crystal  space group  system  experiment  theory  remark  result
BaIrO3  C2/c  -  -  r2SCAN+rVV10  -  electronic density of states near the Fermi level (within about 0.4 eV) 0.580 states/eV per atom
CoPt$_{3}$Cu$_{2}$(1 1 0)  Pmm2  6.5 Å film  -  HSE06 hybrid DFT  doubtful: it includes the strain energy of another functional's geometry  specific surface energy 1.46 J/m2
Sr$_{2}$NiO$_{3}$Cl(1 0 0)  P4/nmm  3.8 Å film  -  DFT (PBEsol)  -  specific surface energy 0.75 J/m2
CaAgF$_{3}$(11-20)  R3c  8.9 Å film  -  r2SCAN meta-GGA  -  specific surface energy 0.54 J/m2
AgNCO  P2$_{1}$/m  chromium at the silver position, 1 in 8  -  r2SCAN+rVV10  -  calculated largest eigenvalue gap in the neighborhood of the Fermi level 1.389 eV; calculated gap between the highest occupied and lowest unoccupied levels 1.389 eV
Rh$_{2}$Pd$_{7}$(10-10)  P-31m  8.2 Å film  -  DFT (PBEsol)  -  specific surface energy 2.22 J/m2
SrHN  Pnma  (010) surface, 9.7 Å film  -  DFT-LDA  -  electron affinity χ 1.12 eV
Ca$_{2}$RhNi$_{3}$Sb$_{4}$  P-4m2  neutral vacant antimony site (site 3 of 3), 30-atom cell, from the pure elements  -  r2SCAN+rVV10  -  energy of formation 3.31 eV
MoPt3Ni3  P63/m  (0001) surface, 8.6 Å film  -  HSE06 hybrid DFT  -  electronic density of states near the Fermi level (within about 0.2 eV) 0.636 states/eV per atom
Rh$_{2}$CuAl$_{8}$(0 1 0)  C2/m  6.8 Å film  -  r2SCAN+SOC  -  specific surface energy 1.18 J/m2
TaRu$_{2}$(1 0 1)  I4$_{1}$/amd  7.6 Å film  -  HSEsol  doubtful: it includes the strain energy of another functional's geometry  specific surface energy 3.40 J/m2
Nb$_{4}$W$_{2}$RuCu  R-3m  molybdenum at the tungsten position, 1 in 8  -  HSE06 hybrid DFT  -  electronic density of states near the Fermi level (within about 0.4 eV) 0.419 states/eV per atom
MgYPt$_{4}$Al$_{2}$(11-20)  R-3m  6.4 Å film  -  DFT (PBEsol)  -  work function 4.29 eV
chalcopyrite CuGaTe$_{2}$  I-42d  antimony at the gallium position, 1 in 10  -  vdW-DF2  doubtful: it includes the strain energy of another functional's geometry  energy of substitution 1.32 eV
CaPbSn2Te2S2  Imma  -  -  DFT (PBEsol)  doubtful: the cell and its end members may not have kept one structure  CaPbSn$_{2}$Te$_{4}$–CaPbSn$_{2}$S$_{4}$ mixing energy (Imma endmembers as reference) 90.84 meV atom⁻¹
Pt3Pd3GeSi2  P3  neutral Ge-on-Pt antisite, 27-atom cell  -  v2-sregTM  -  electronic density of states near the Fermi level (within about 0.4 eV) 0.260 states/eV per atom
UPtSn(10-10)  P-62m  6.3 Å film  -  PBEsol+D3(BJ)-ATM  -  electronic density of states near the Fermi level (within about 0.2 eV) 2.490 states/eV per atom; spin polarization P close to the Fermi level 71.77 %
YCu4P2  P42/mnm  neutral Cu-on-Y antisite, 28-atom cell, from the pure elements  -  r2SCAN+SOC  doubtful: it includes the strain energy of another functional's geometry  energy of formation 4.16 eV
HfZr$_{2}$TiS$_{4}$O$_{4}$  C2  -  -  CAM-B3LYP  -  calculated electronic band gap 4.11 eV
Be$_{2}$Zn$_{3}$SSe$_{4}$  Cm  -  -  DFT (PBEsol)  doubtful  m$_{h}$* (harmonic average over directions) 0.350 m0
Hf2ZrIn3  Cmmm  (010) surface, 6.6 Å film  -  optB88-vdW  -  electronic density of states near the Fermi level (within about 0.2 eV) 1.071 states/eV per atom
BaSrAl4O8  P-31m  neutral Al vacancy, 42-atom cell  -  r2SCAN meta-GGA  -  net spin magnetisation per cell 3 Bohr magnetons; maximum local spin moment 0.706 Bohr magnetons
Zn$_{6}$S$_{5}$Te(1 0 0)  C2  11.6 Å film  -  DFT (PBEsol)  -  specific surface energy 0.51 J/m2
awaruite (Ni$_{3}$Fe)  -  -  ordered moment = 2.75 μB (for Fe, neutron diffraction)  AM05  -  electronic density of states near the Fermi level (within about 0.4 eV) 0.901 states/eV per atom; spin polarization P close to the Fermi level -60.63 %; maximum local spin moment 2.828 Bohr magnetons
ZnAlSbTe  R3m  -  -  TM  doubtful: it includes the strain energy of another functional's geometry  formation enthalpy -0.18 eV atom⁻¹
PbSn$_{2}$S$_{3}$(11-20)  P-3m1  8.2 Å film  -  r2SCAN+rVV10  -  electron affinity χ 3.52 eV
Pt2CuGa  I4/mmm  neutral Ga-on-Cu antisite, 32-atom cell, from the pure elements  -  rev-vdW-DF2  doubtful: it includes the strain energy of another functional's geometry  energy of formation -0.35 eV
CaIrO3-type MgGeO$_{3}$(1 1 0)  -  5.4 Å film  -  DFT-LDA  -  electron affinity χ 3.98 eV
MoRuNi  P2$_{1}$/m  -  -  HSE06 hybrid DFT  -  electronic density of states near the Fermi level (within about 0.2 eV) 0.512 states/eV per atom
Y$_{2}$ScAs$_{2}$  P4/mbm  neutral arsenic self-interstitial, 30-atom cell  -  HSE06 hybrid DFT  -  electronic density of states near the Fermi level (within about 0.4 eV) 0.478 states/eV per atom
moganite (SiO$_{2}$)  -  lithium at the silicon position (site 2 of 2), 1 in 18  -  r2SCAN+D4  -  net spin magnetisation per cell 3 Bohr magnetons; maximum local spin moment 0.660 Bohr magnetons
ScNbRuRh  F-43m  -  -  r2SCAN meta-GGA  -  unit cell dimension a 6.359 angstrom; density 8.831 g/cc; mean nearest-neighbor separation 2.753 angstrom; shortest nearest-neighbor distance 2.753 angstrom